crystal; symmetry; case; theory; remark; result; expt.
BaMnP2Zn; I-4m2; -; r2SCAN; -; V/N 21 Å^3/atom; -
PrBi2AuO4; P4/mmm; -; a symmetry test for polarity (on r²SCAN's structure); -; ideal polarisation reversal field 0.0 MV/cm; -
CeN2TeTh; P4/nmm; temperature: 300; r2SCAN; -; "4-phonon to total scattering rate ratio for heat-carrying modes (phonon BTE, r2SCAN, 300 K) 13 %; Λ at κ_cum/κL = 0.5 (r2SCAN phonon BTE, 300 K) 17.3 nm"; -
Ga2SSe2; Imm2; -; r²SCAN+rVV10; -; "lowest zone-centre optical mode frequency 83 cm⁻¹; highest zone-centre vibrational frequency including the LO shift 424 cm⁻¹; mean polar phonon frequency 145 cm⁻¹"; -
AlN2Nb; P63/mmc; -; HSE06; -; calculated band gap 1.5 eV; -
BrLuS; Pmmn; start: r²SCAN; G0W0@r²SCAN; -; "smallest direct energy gap from single-shot GW with r²SCAN orbitals and eigenvalues 4.62 eV; offset of the smallest direct gap above the band gap in G0W0 starting from r2SCAN 0.00 eV"; -
F5HLiP; P4/n; -; r2SCAN; -; enthalpy of formation -2.5 eV per atom; -
K2Na2P2Zn; R-3m; -; r²SCAN+rVV10; -; total magnetic moment per atom 0.0 μB per atom; -
Ag2Ca2Sn2Te5; P3m1; -; r2SCAN; -; "high-frequency dielectric constant ε∞ 13.83; lowest zone-centre optical mode frequency 22 cm⁻¹; highest zone-centre vibrational frequency including the LO shift 214 cm⁻¹"; -
beta-TeO2; Pbca; -; r²SCAN+D4; -; V/N 15 Å^3/atom; volume 15.36 Å³/atom (diffraction)
Ga4GeS4; Pa-3; -; HSE06; -; calculated smallest direct band-gap energy Eg,dir 2.97 eV; -
samarium dititanate; P21; -; r2SCAN; without LO-TO splitting; highest-frequency Γ mode without LO–TO splitting 816 cm⁻¹; -
GePRh4; P4/mmm; -; r2SCAN; -; total magnetic moment per atom 0.0 μB per atom; -
LiCdF3; R3c; -; HSE06; -; calculated band gap 5.9 eV; -
rock-salt CoO; Fm-3m; -; HSE06; -; "calculated smallest direct band-gap energy Eg,dir 4.24 eV; ρ 6.48 g/cc"; density 6.45 g/cm³ (cubic, 298 K)
HgI2Li2Se; Cmc21; -; r²SCAN+rVV10; -; V/N 31 Å^3/atom; -
FrO6TaU; P2/c; -; r2SCAN; -; "G-modulus 62 GPa; modulus of elasticity in tension 153 GPa"; -
F2S3SnSr2; Pnma; -; r2SCAN; -; "ρ 4.22 g/cc; E_hull (compound itself excluded from the hull) -28 meV atom⁻¹; atomisation energy per atom 4.61 eV per atom"; -
KSCN; Ima2; -; G0W0@r²SCAN; -; "calculated direct QP gap (G₀W₀+SOC) 7.21 eV; calculated difference between the direct and fundamental band gaps (G0W0+SOC) 0.15 eV"; -
Hg2Se4Sn; I-4; -; optB86b-vdW; -; V/N 28 Å^3/atom; volume 27.55 Å³/atom (diffraction)
ClO6RbSb4; P6/mmm; -; r2SCAN; -; high-frequency dielectric constant ε∞ 3.56; -
LiSrBi; P63/mmc; -; r²SCAN+rVV10, averaged at 300 K; -; average effective mass of holes 0.24 mₑ; -
CsPbSn4; P6/mmm; -; r²SCAN+rVV10; -; "lowest zone-centre optical mode frequency -17 cm⁻¹; highest Γ-point phonon frequency without LO–TO splitting 136 cm⁻¹"; -
cubic titanium(IV) sulfide; -; -; r²SCAN+D4; -; total magnetic moment per atom 0.0 μB per atom; -
AsIn3Se3; Amm2; -; r2SCAN; -; calculated band gap 0.5 eV; -
KBiTe2; I41/amd; -; rev-vdW-DF2; -; total magnetic moment per atom 0.0 μB per atom; -
Li3B4N5; Cm; -; r²SCAN+rVV10; -; total magnetic moment per atom 0.0 μB per atom; -
AuO3V; C2/m; -; HSE06; -; calculated band gap 1.4 eV; -
F4GaHg; P-1; -; HSE06, on the structure from r²SCAN, of the electrons alone, at long wavelengths; -; "birefringence Δn calculated with HSE06 0.257; HSE06 refractive index 1.623"; -
Na3TaO4; C2/m; gap: HSE06, wavelength: 589, thickness: 500; r²SCAN with independent particles and HSE06's gap; -; "polarization anisotropy of the absorption onset 0.54 eV; absorption coefficient at 589 nm 0.00 per μm; high-frequency dielectric constant ε∞ in the independent-particle approximation 2.84; Abbe number 41.0"; -
GeInTe3; R-3; -; r²SCAN+rVV10; -; "ρ 5.95 g/cc; E_hull (compound itself excluded from the hull) -28 meV atom⁻¹; atomisation energy per atom 3.11 eV per atom"; -
CuTi2Se4; C2/m; -; r²SCAN+rVV10; -; V/N 19 Å^3/atom; -